DFT results

| compound | space group | method | remark | computed E_gap [eV] | expt. |
|---|---|---|---|---|---|
| C3 Mo1 Ti2 W1 | Cm | r²SCAN | - | 0.0 | - |
| O4 Pa1 U1 | P4/mmm | HSE06 | - | 0.1 | - |
| Na3Ag(NO3)4 | R32 | HSE06 | - | 4.2 | - |
| Cs2 Lu1 S4 Sc1 | P-3m1 | r2SCAN+rVV10 | - | 2.1 | - |
| Cd1 Cl6 Fe1 Tl2 | P4mm | HSE06 | - | 3.0 | - |
| La2TmCuS5 | Cmc21 | HSE06 | 4f levels left out | 0.3 | - |
| O3 Rb1 V1 | Pbcm | HSE06 | - | 4.7 | band gap = 3.1 eV (powder, 295 K, diffuse reflectance) |
| La3Ir2Ge4 | C2/m | r²SCAN | - | 0.0 | - |
| Gd2Ge2O7 | P1 | HSE06 | - | 5.2 | - |
| SrBeAs2 | Fmm2 | HSE06 | - | 0.0 | - |
| Bi1 S8 Sb4 | F-43m | r2SCAN+rVV10 | - | 0.0 | - |
| AgHg(BF4)F2 | P1 | HSE06 | - | 3.9 | - |
| Fe2 Mg1 O6 Y1 | P1 | HSE06 | - | 1.3 | - |
| I1 Na3 O1 | Pm-3m | HSE06 | - | 3.5 | - |
| Co3 O14 P4 Sr1 | P21/c | HSE06 | - | 4.8 | - |
| Ba2SnAs2 | P21/c | r2SCAN+rVV10 | - | 0.6 | - |
| Se2 Sr3 Te1 | Immm | HSE06 | - | 2.7 | - |
| Ga1 Te3 Y4 | P2/c | HSE06 | - | 0.0 | - |
| Ag2 Gd1 O4 Y1 | P-3m1 | HSE06 | - | 3.9 | - |
| Ge2 Lu1 Ni1 | Immm | r²SCAN | - | 0.0 | - |
| Ir1 Sn1 Sr1 | C2/m | r²SCAN | - | 0.0 | - |
| Cu1 Ga1 Mn1 Te4 | P4122 | HSE06 | - | 0.0 | - |
| La2 Mg1 O6 Ru1 | R-3 | HSE06 | - | 1.9 | - |
| F6 Fr3 Lu1 | I4/m | HSE06 | - | 7.2 | - |
| Br8 Ga2 Ra1 | C2/m | HSE06 | - | 4.2 | - |
| F2 La2 S1 Se1 | P4mm | HSE06 | - | 2.2 | - |
| Ba2SeF2 | I4/mmm | HSE06 | - | 3.8 | - |
| Au3 Dy3 Sb4 | I-43d | r²SCAN | 4f levels left out | 0.8 | - |
| Nd3FeGaSe7 | P63 | HSE06 | 4f levels left out | 2.4 | - |
| CH5O3P | P21/c | r2SCAN+rVV10 | - | 6.8 | - |
| K1 Pu1 Te4 | P4/nbm | HSE06 | - | 1.2 | - |
| CsLiSeO3·2H2O | Cm | HSE06 | - | 5.9 | - |